Ag(S8)2(AsF6) (C2/c): theory against experiment

### Volume
| source | value | notes |
|---|---|---|
| r²SCAN+rVV10 | 20.8 Å³/atom | calculated |
| measured | 21.79 Å³/atom | diffraction |